Calculations on K3PtO2 in P4_2/mnm, tetragonal with MACE-MPA-0 (machine-learned potential) yield a bulk elastic modulus of 29 GPa. Calculations on α-ZnAl2S4 with SevenNet-0 (machine-learned potential) yield a bulk elastic modulus of 84 GPa. With PET-MAD-S 1.6 (machine-learned potential), we obtain for TaNbN2 in P3m1, trigonal a bulk elastic modulus of 239 GPa. Calculations on LiSbTa2N4 in I-4m2 with PET-MAD-S 1.6 (machine-learned potential) yield a bulk elastic modulus of 207 GPa. With MACE-MPA-0 (machine-learned potential), we obtain for LiPt3 in Pm-3m, cubic a bulk elastic modulus of 172 GPa. Calculations on Re3Mn3In2C2 in P-4m2, tetragonal with PET-OMat-S (machine-learned potential) (remark: not the ground state) yield a bulk elastic modulus of 146 GPa. With SevenNet-0 (machine-learned potential), we obtain for Ti5NbN6 in P-3m1, trigonal a bulk elastic modulus of 280 GPa. Calculations on Sr2ZrTiO6 in Amm2, orthorhombic (relaxed from orthorhombic Amm2) with MACE-MPA-0 (machine-learned potential) yield a bulk elastic modulus of 123 GPa. Calculations on TiWC in P3m1, trigonal with PET-OMat-S (machine-learned potential) yield a bulk elastic modulus of 223 GPa. With SevenNet-l3i5 (machine-learned potential), we obtain for LaYCu2Sb4 in P4mm a bulk elastic modulus of 65 GPa. Calculations on Al7As3PSb3 in P1, triclinic with PET-OMat-S+D3(BJ) (machine-learned potential) yield a bulk elastic modulus of 66 GPa. With PET-OMat-S (machine-learned potential), we obtain for Mg2NiCd2Zn in F222, orthorhombic a bulk elastic modulus of 62 GPa. With PET-OMat-S (machine-learned potential), we obtain for Fe6PdNi in P4/mmm, tetragonal (remark: doubtful: it relaxed to a cell whose proportions differ from the given one's by over 8%) a bulk elastic modulus of 145 GPa. With PBEsol, we obtain for In2ScLaO6 in P-6m2, hexagonal a bulk elastic modulus of 132 GPa. With PBE, we obtain for cubic perovskite SrZrO3 a bulk elastic modulus of 148 GPa. Experimentally, SrZrO3 (Pnma) has a bulk modulus of 157 GPa (powder, quoted from McKnight et al. and Knight and Bull). Calculations on InGaAsBi in R3m, rhombohedral with PBEsol yield a bulk elastic modulus of 48 GPa. Calculations on P3Sb in Pm, monoclinic with PBEsol yield a bulk elastic modulus of 53 GPa. Calculations on Li3As in P63/mmc with PBEsol yield a bulk elastic modulus of 36 GPa. With PET-OMat-S (machine-learned potential), we obtain for Cd2Zn2S3Se in P3m1 a bulk elastic modulus of 55 GPa. With PBEsol, we obtain for Al in Fm-3m, cubic a bulk elastic modulus of 83 GPa. Experimentally, Al (Fm-3m) has a bulk modulus of 72.2 GPa (300 K). With PBE, we obtain for Sc2InN3 in P-3m1, trigonal a bulk elastic modulus of 186 GPa. Calculations on CaHgI3 in R3c, rhombohedral with PET-MAD-S 1.6 (machine-learned potential) yield a bulk elastic modulus of 21 GPa. With PBEsol, we obtain for L12 LaSn3 in Pm-3m, cubic a bulk elastic modulus of 54 GPa. Experiment gives it a bulk modulus of 51.5 GPa (295 K, from elastic constants of the neutron phonon dispersion). Calculations on KMgSb in P4/nmm, tetragonal with PBE yield a bulk elastic modulus of 23 GPa.